Computed values

Formula, Space group, Case, experimental value, Functional, Result
β-MoB, "Cmcm, No. 63", -, -, r²SCAN+DMFT at 600 K with a fixed double counting, "proportion of states on the magnetic ions at the poorer edge of the DMFT band gap, defined as 0 if the gap is absent or set by a broad band 0.00 %"
Cs3 Sc2 Te6 Tl1 (010), "C2/c, No. 15", -, -, DFT-r2SCAN, valence band maximum below the vacuum level 4.60 eV
Ni2 Pd7 Sb1 (11-3), "C2/m, No. 12", -, -, DFT-r2SCAN, surface energy σ 1.28 J/m^2
Hg1 Li1 Pb2, "R-3m, No. 166", -, -, DFT-r2SCAN, net spin moment 0.00 μB/atom
FeP3N6, P43212, -, -, r²SCAN+rVV10, ΔEf -0.40 eV/atom
Ba3 Mo1 S6, "P-1, No. 2", -, -, DFT-r2SCAN, net spin moment 0.00 μB/atom
cinnabar HgTe, P3121, -, "HgTe (F-43m): band gap 0 eV (a semimetal, at an unstated temperature)", r²SCAN+rVV10, theoretical bandgap 0.69 eV
Mn1 Nb1 S2, "R3m, No. 160", -, -, DFT-r2SCAN, largest atomic magnetic moment 3.75 μB; magnetic polarization J 0.68 T; magnitude of the spin polarization at the Fermi level 81 %; magnetic energy difference ΔE = E_other − EFM (lowest-energy other order) 4 meV per magnetic atom
Cu3 O14 P4 Pd1, "P-1, No. 2", -, -, DFT-HSE06, theoretical smallest valence-to-conduction band separation at the same k-point 3.05 eV
Ba1 F6 Mg1 V1, "C2/c, No. 15", -, -, r²SCAN+U, net spin moment 0.00 μB/atom
ScZrTa3C5, I4mm, (112) surface, -, DFT-r2SCAN, surface energy σ 1.88 J/m^2
L10 CrPt, P4/mmm, (101) surface, -, DFT-r2SCAN, work function φ 4.73 eV
Au4 S1, "Pm, No. 6", nonmagnetic calculation, -, r²SCAN+rVV10, density ρ 13.61 g/cm3; cohesion energy 3.60 eV/atom; DOS at EF 0.237 per eV per atom
Ga5 Mn2, "P4/mbm, No. 127", -, -, PBEsol+DMFT at 600 K with a fixed double counting, "proportion of states on the magnetic ions at the poorer edge of the DMFT band gap, defined as 0 if the gap is absent or set by a broad band 0.00 %"
F6 In1 Rh1 (01-12), "R-3, No. 148", -, -, DFT-r2SCAN, surface energy σ 0.78 J/m^2
O4 Ra2 Si1, "Pnma, No. 62", -, -, DFT-r2SCAN, G-modulus 37 GPa; modulus of elasticity 95 GPa